Simulation summary

1. trigonal VPd4Si5 (P3m1, trigonal): r²SCAN formation energy -0.20 eV per atom
2. infinite-layer YNiO2 (P4/mmm): r2SCAN+SOC density of states within about 0.2 eV of the Fermi level 0.137 states/eV per atom, largest orbital moment on one atom, in size 0.058 μB
3. CaCoNiSi2 (I-4m2): PBEsol density of states within about 0.4 eV of the Fermi level 0.649 states/eV per atom
4. tetragonal Hf2Ir2Co2ZnIn (P-4m2, tetragonal): BLYP (remark: doubtful: it includes the strain energy of another functional's geometry) formation energy -0.44 eV per atom
5. monoclinic Ca5P8 (C2/m, monoclinic), biaxially strained by -1% in the (001) plane: HSE06 (remark: doubtful) mean electron effective mass 0.46 electron masses
6. monoclinic CsK2TlCl4 (P2/m, monoclinic), biaxially strained by +0.5% in the (010) plane: PBEsol volume 33.5 Å³ per atom
7. trigonal Cd5HgSe4Te2 (P3m1, trigonal): PET-OMat-S+D3(BJ) (machine-learned potential) lowest optical phonon at the zone centre (negative if imaginary) 17.20 cm⁻¹
8. rock-salt GaTe (Fm-3m), at 4 GPa: HSE06 volume 23.5 Å³ per atom [observed: GaTe (C2/m) at ambient pressure: volume = 29.94 Å³/atom (diffraction)]